Computed values

* C3H9ClSi [P21/m], at 4 GPa: HSE06+D3 mean atomic volume 8.7 Å³ per atom; vs measured: C3H9ClSi (P21/m) at ambient pressure: volume = 11.72 Å³/atom (157 K, diffraction)
* Ni$_2$RhIr$_7$ [P3m1], uniaxial strain ε = -3% along [0001]: MACE-MPA-0 (machine-learned potential) mean atomic volume 13.6 Å³ per atom
* Ag$_3$P$_{11}$ [Cm], biaxial ε$_∥$ = -2%, (100) plane: PET-OMat-S (machine-learned potential) mean atomic volume 20.2 Å³ per atom; vs measured: unstrained Ag3P11 (Cm): volume = 20.31 Å³/atom (diffraction)
* palmierite-type V$_2$Sr$_3$O$_8$: PBEsol mean atomic volume 13.8 Å³ per atom; vs measured: volume = 14.10 Å³/atom (diffraction)
* IrCaNaH$_6$ [P4$_2$/mmc]: r2SCAN mean atomic volume 10.3 Å³ per atom
* Sn4Ge5Si5 [R3m], +2% biaxial strain in the (0001) plane: PBEsol mean atomic volume 25.7 Å³ per atom
* RuV$_7$ [I4/mmm], uniaxial strain ε = -3% along [001]: SOGGA11 mean atomic volume 13.9 Å³ per atom
* La3Au2Si4 [C2/m]: HSEsol mean atomic volume 22.2 Å³ per atom